First-principles data

According to LAK, trigonal SnGaSrH (space group P3m1) has a V/N of 23.3 Å³/atom. As measured, it has a volume of 22.59 Å³/atom (diffraction).